Formula & Space group & Method & Remark & Volume per atom [A^3/atom] & experimental value \\
\hline
SnNbNi2 & Fm-3m, no. 225 & r²SCANh & - & 14 & volume = 14.58 Å³/atom (diffraction) \\
9R-BaRuO3 & R-3m & r²SCAN+D3 & - & 14 & volume = 13.78 Å³/atom (diffraction) \\
A15 GaMo3 & - & B3LYP & - & 15 & volume = 15.06 Å³/atom (40 K, diffraction) \\
cubic Laves phase LuAl2 & Fd-3m & MS2 & - & 19 & - \\
KAg2SbS3 & P-1 & DFT (PBE) & - & 26 & volume = 24.70 Å³/atom (293 K, diffraction) \\
PbAg7P3S12 & P21/c, no. 14 & r²SCANh & - & 22 & volume = 21.37 Å³/atom (293 K, diffraction) \\
Zn2CaN2 & P-3m1, no. 164 & r²SCAN-L & - & 12 & - \\
RbCuZrSe3 & Cmcm & vdW-DF2 & - & 28 & - \\
defect chalcopyrite Ga2ZnS4 & - & SCAN & - & 21 & - \\
antifluorite Be2C & - & RPBE & - & 7 & volume = 6.77 Å³/atom (diffraction) \\
BiTl2P2S7 & C2/c, no. 15 & revPBE+D3 & D3 may have made this false; it relaxed far from the starting structure & 26 & volume = 25.30 Å³/atom (175 K, diffraction) \\
TiCoO3 & R-3, no. 148 & DFT (PBE) & - & 10 & volume = 10.27 Å³/atom (diffraction) \\